Simulation summary

| compound | space group | case | method | remark | computed band gap [eV] | experiment |
|---|---|---|---|---|---|---|
| ordered In0.5Ga0.5N | P-4m2 | +3% [001] uniaxial strain | HSE06@PBE | - | 1.25 | In0.5Ga0.5N (alloy, wurtzite, P63mc): band gap 1.75 eV (film, 295 K, optical absorption) |
| GeBiSb3Te7 | P3m1 | - | HSE06@PBE | doubtful: the step to a band edge, which was taken from another method's bands, may not hold here | 0.33 | - |
| ZnNi3Ru2 | P4/mmm | - | GGA-PBEsol | - | 0.00 | - |
| AlAs | F-43m | in the AlP lattice | GW (G0W0 from LDA) | - | 1.85 | unstrained AlAs (zinc blende, F-43m): band gap 2.1 eV (photoresponse of surface barrier contact) |
| BiKTe2 | R-3m | (0001) plane strained biaxially by +1.6% | HSE06@PBE | - | 1.43 | - |
| GaTlTe2 | I4/mcm | - | HSE06@PBE | - | 0.92 | band gap 0.84 eV (thermal gap from electrical transport) |
| ordered Ga0.2Al0.8P | Imm2 | +0.5% [010] uniaxial strain | PBE0@PBE | - | 2.88 | - |
| PtP2SnSe6 | C2 | +1% uniaxial strain along [001] | DFT-LDA | - | 0.55 | - |